First-principles data

Compound, Symmetry, System, Theory, Remark, Highest zone-center phonon [cm⁻¹], experiment
CaMgSi2N4, I-4, -, SevenNet-0 (machine-learned potential), without LO-TO splitting, 846, -
GeSb₂Se₂Te₂, R3̄m, "+2% biaxial strain in the (10-10) plane, other dimensions held", DFT (r2SCAN), without LO-TO splitting, 172, -
Hf₂SnS₃Te₃, P3m1, -, r2SCAN+rVV10, without LO-TO splitting, 302, -
MgCuZn2Se4, I-42m, -, DFT (r2SCAN), without LO-TO splitting, 282, -
chalcopyrite copper aluminum ditelluride, -, +3% biaxial strain in the (100) plane, hybrid DFT (HSE06), without LO-TO splitting, 318, -
Al₅P₃Bi₂, R3m, on the lattice of Al5P3Sb2, DFT (PBEsol), without LO-TO splitting, 443, -
Ni2CuSn, I4/mmm, +2% biaxial strain in the (001) plane, DFT (LDA), without LO-TO splitting, 248, -
Pb₂Sn₃HgS₆, Cm, -, SevenNet-l3i5 (machine-learned potential), without LO-TO splitting, 251, -
YScNb2Ge2, P4mm, -, DFT (PBEsol), without LO-TO splitting, 260, -
Au₄Al₃, I4/mmm, -, DFT (PBEsol), without LO-TO splitting, 350, -
BaGaAlSe₄, P4/nbm, -0.75% biaxial strain in the (001) plane, rVV10, without LO-TO splitting, 368, -
B₇P₂Bi₃Sb₂, R3m, at 2.5 GPa, DFT (r2SCAN), without LO-TO splitting, 767, -
thortveitite (scandium disilicate), -, -, r2SCAN+D3(BJ)-ATM, without LO-TO splitting, 1166, -
anticotunnite lithium oxide, -, -, DFT (PBEsol), without LO-TO splitting, 670, "Li2O (antifluorite, Fm-3m): highest zone-centre phonon 520 cm⁻¹ (powder, Raman spectroscopy)"
TiTaNbC₃, P3̄m1, -, DFT (PBEsol), without LO-TO splitting, 709, -
KAg₂CuO₂, I4/mmm, -, DFT (PBEsol), without LO-TO splitting, 607, -
Ag₄Al₃, Immm, -, DFT (PBEsol), without LO-TO splitting, 286, -
Ti₂AlN MAX phase, -, "+1% biaxial strain in the (0001) plane, other dimensions held", CHGNet 0.3.0 (machine-learned potential), without LO-TO splitting, 398, -
Fe₂Pd₃Cu, P4/mmm, -, EAM (force field), without LO-TO splitting, 244, -
CrB-type molybdenum monoboride, -, -0.8% biaxial strain in the (001) plane, DFT (r2SCAN), without LO-TO splitting, 686, -
Na₂YInO₄, P2/m, on the lattice of Na2YBiO4, DFT (PBEsol), without LO-TO splitting, 468, -
Cs₂LiRhF₆, P3̄m1, -, optB88-vdW, without LO-TO splitting, 566, -
In₂Al₃As₂Sb₃, R3m, -, DFT (PBEsol), without LO-TO splitting, 347, -
Sn₃Ge₄C, P3m1, -, PET-OMAD-S (machine-learned potential), without LO-TO splitting, 574, -
MgTiPtZn, F4̄3m, -, hybrid DFT (HSE06), without LO-TO splitting, 300, -
RuCuBi2O6, R3, -, SevenNet-l3i5 (machine-learned potential), not the ground state; without LO-TO splitting, 540, -
CsAcSeTe, R3m, -, DFT (r2SCAN), without LO-TO splitting, 130, -
Ba4Pd4Te3Se, Imm2, "+3% biaxial strain in the (010) plane, other dimensions held", DFT (r2SCAN), without LO-TO splitting, 129, -
LuMgNO, P4/mmm, +2% biaxial strain in the (110) plane, DFT (r2SCAN), without LO-TO splitting, 502, -
RbCsSc₂Se₄, P6̄m2, -, DFT (PBEsol), without LO-TO splitting, 284, -
cadmium germanium phosphide, P4̄m2, -, DFT (r2SCAN), without LO-TO splitting, 368, -
Al₂PAs, R3̄m, -, DFT (PBEsol), without LO-TO splitting, 348, -